DFT results

With PBE, we obtain for NiCuSe2S2 [P2/m] (remark: doubtful: it includes the strain energy of another functional's geometry) an energy of formation of -0.13 eV/atom. Calculations on NaMnO2 [P2/c] (-2.4% biaxial strain in the (010) plane) with PBEsol yield a volume of 10.3 Å³/atom. In the lab, unstrained NaMnO2 (C2/m) shows a volume of 10.70 Å³/atom (diffraction). Calculations on Al2GaInSb4 [P1] (ordered Cm structure with 46% unlike-atom pairs) with PET-OMAD-S+D3(BJ) (machine-learned potential) yield a volume of 29.2 Å³/atom. Calculations on AlBa2O6Sb [P4/mmm] with MACE-MPA-0 (machine-learned potential) (remark: without LO-TO splitting) yield a top optical phonon of 650 cm-1. Calculations on GeO6ReSr2 [P-3m1] with HSE03 (remark: not the ground state) yield a largest spin moment on one atom of 1.482 μB. With r²SCAN+D3(BJ), we obtain for S3SeWZr [P3m1] (remark: doubtful) a density of states within about 0.2 eV of the Fermi level of 0.203 states/eV per atom. With PBEsol, we obtain for BaO4RhSr [I4mm] (in the SrPbRhO4 lattice) (remark: doubtful) a net moment of 0.05 μB/atom. With PBE, we obtain for BGa3Mn5 [P63/mcm] a lattice constant a of 7.180 Å and a lattice constant c of 5.009 Å. Calculations on BaHfO6SrTi [Pmmm] (-1.5% [001] uniaxial strain) with PBE yield a longest distance from Ti to its first shell of neighbours of 2.061 Å and a mean transverse strain of 0.378 %. Calculations on AlBN2 [P3m1] (external pressure of 8 GPa) with PBEsol yield a calculated smallest direct gap of 5.235 eV. Calculations on AsIn4N3 [P-43m] (+1.5% [001] uniaxial strain) with GFN1-xTB (tight binding) yield a volume of 19.5 Å³/atom. With non-SCC DFTB (tight binding), we obtain for rutile-type silicon(IV) oxide (+2.4% [110] uniaxial strain) an energy relative to the unstrained cell of 7.910 meV/atom and a uniaxial stress, positive in tension of 13.68 GPa. Calculations on Sc4Al3N7 [R3m] with r2SCAN yield a mean electron mass of 0.40 m_e. Calculations on L12 MnPd3 [Pm-3m] with PET-OMat-S (machine-learned potential) yield a shear modulus (Hill average) of 48.70 GPa, a Young's modulus (Hill average) of 130.8 GPa, an elastic constant C11 of 169.3 GPa, an elastic constant C12 of 123.8 GPa, an elastic constant C44 of 80.60 GPa and a Poisson's ratio (Hill average) of 0.343. With PBEsol, we obtain for LuNbO8ScTa [P2] (+3% (010) biaxial strain) a volume of 12.3 Å³/atom. With SevenNet-l3i5 (machine-learned potential), we obtain for BiNbO5 [Cc] a volume of 13.5 Å³/atom. With r²SCAN+D3(BJ), we obtain for zirconium chloronitride [R-3m] (-1.5% (0001) biaxial strain) a volume of 16.9 Å³/atom. As measured, unstrained ZrNCl (R-3m) has a volume of 17.29 Å³/atom (diffraction). Calculations on BInNP [Cm] with PET-MAD-S 1.6 (machine-learned potential) (remark: without LO-TO splitting) yield a top optical phonon of 1004 cm-1. With PBE, we obtain for CoReZr [Amm2] a largest spin moment on one atom of 0.000 μB. With HSE06, we obtain for HfZrSi2O8 [I-4] (on the lattice of HfZrGe2O8) a calculated band gap of 5.68 eV. With SevenNet-l3i5 (machine-learned potential), we obtain for Hf2Zr2TiS10 [R-3m] an elastic constant C44 of 28.23 GPa. Calculations on Ba3O9PbTa2 [P-3m1] with LDA (remark: doubtful: it includes the strain energy of another functional's geometry) yield an energy of formation of -3.04 eV/atom. With PBE+D3(BJ), we obtain for a 2D form of diantimony tritelluride (under an in-plane biaxial strain of -1.5%) an energy relative to the unstrained cell of 3.962 meV/atom and a mean in-plane stress, positive in tension of -1.282 N/m. Calculations on Cu2Pt [C2/m] (+1% (001) biaxial strain) with LDA yield a density of states within about 0.2 eV of the Fermi level of 0.410 states/eV per atom, an energy relative to the unstrained cell of 2.438 meV/atom and a mean in-plane stress, positive in tension of 3.066 GPa.